Simulation summary

[r²SCAN] Li₂NiRhO₄ (P2/m): max. atomic moment = 1.24 μB, J_s = 0.16 T, magnitude of the spin polarization at the Fermi level = 98 %, FM stabilisation energy against the most favourable competing order = 11 meV per magnetic atom
[HSE] minrecordite (CaZn(CO₃)₂): magnetization M = 0.00 μB/atom
[r2SCAN+rVV10] CrMo₂S₄ (C2/m): volume = 16.1 Å³/atom; vs observed: CrMo2S4 (Cc): volume 16.10 Å³/atom (diffraction)
[r²SCAN] SmTlPb₂ (P4/mmm): theoretical density = 11.21 g/cc, E_hull (compound itself excluded from the hull) = -9 meV/atom, DOS at the Fermi level = 0.34 per eV per atom
[r²SCAN] Mn₂TlAsTe (I4mm): average altermagnetic spin splitting = 0.211 eV, energy by which the lowest altermagnetic ordering is favored over its best non-AM competitor = 3.7 meV per magnetic atom
[r²SCAN] Na₈Sr₃MgNi₄F₂₄ (P1) (remark: the magnetic order is undecided): max. atomic moment = 1.71 μB, J_s = 0.00 T, FM stabilisation energy against the most favourable competing order = 0.0 meV per magnetic atom
[r²SCAN] Sc₂OsCu (Fm-3m): magnetization M = 0.00 μB/atom
[r²SCAN] Ba2MgOsO6 (Fm-3m): theoretical density = 7.38 g/cc, E_hull (compound itself excluded from the hull) = -47 meV/atom, cohesion energy = 5.56 eV per atom, DOS at the Fermi level = 0.47 per eV per atom
[r²SCAN] Pd₃Pb₂S₂ (R-3m): theoretical density = 9.09 g/cc, cohesion energy = 3.89 eV per atom, DOS at the Fermi level = 0.26 per eV per atom; vs observed: Pd3Pb2S2 (laflammeite, monoclinic): density 9.41 g/cm³ (natural mineral, calculated from X-ray cell)
[HSE] TlVF6 (R-3): theoretical minimum direct band gap = 2.82 eV
[r²SCAN] KCeGa₈ (Cmmm): volume = 20.6 Å³/atom
[DFT-LDA] Cs₂Hf₄O₉ (C2/m), compare: mixture: V_LDA = 14.50 Å³/atom, E_f (LDA) = -3.382 eV per atom